First-principles data

1. Dy15AsO24 [P1]: r²SCAN self-trapped hole level depth 2.38 eV, stabilisation energy of the self-trapped hole relative to the delocalised hole 1.12 eV
2. Sc7HfW11SbO48 [P1, No. 1], V(O)[0] defect, O-rich limit: r²SCAN formation energy 1.91 eV
3. zinc blende CoN: r²SCAN volumetric mass density 6.30 g cm⁻³, energy of cohesion 4.65 eV atom⁻¹, N(E_F) 0.471 per eV per atom
4. Al4Nb3O14 [P-1, No. 2]: HSE06 calculated E_g 1.90 eV
5. ordered Mg0.75Cd0.25S [Pmn21, No. 31]: HSE06 average volume per atom 23.4 Å3/atom
6. RbNbTe2 [P63/mmc, No. 194]: HSE06 calculated smallest direct gap 1.03 eV, bandgap calculated with spin–orbit coupling (SOC) 0.88 eV
7. YPt2Cu7Au3 (100) surface [Imm2, No. 44]: r²SCAN surface energy γ 1.41 J m⁻²
8. Bi2TiO5 [P21, No. 4]: r²SCAN average volume per atom 13.8 Å3/atom
9. Ba7LaTa15TcO48 [P3, No. 143]: PBE0 average volume per atom 15.4 Å3/atom
10. tetragonal LiInO2: PBEsol average volume per atom 10.9 Å3/atom
11. ZnAlPSe [R3m], start: r²SCAN: GW (G0W0@r²SCAN) calculated E_g 3.12 eV
12. RuPdZn6 [Fm-3m, No. 225]: r²SCAN bulk modulus B 146 GPa
13. Na2IrN [P-3m1, No. 164]: r²SCAN net magnetic moment μ 0.00 μB per atom
14. SrTaO2N [Cmcm, No. 63]: HSE06 calculated E_g 1.96 eV [observed: SrTaO2N (tetragonal perovskite, I4/mcm): band gap 2.1 eV (powder, diffuse reflectance)]
15. YPdCu4 (331) surface [F-43m, No. 216]: r²SCAN surface energy γ 1.65 J m⁻²
16. MgV10Cu7 [Amm2], (001) surface: RPBE adsorption energy of intact CO2 (RPBE) -0.84 eV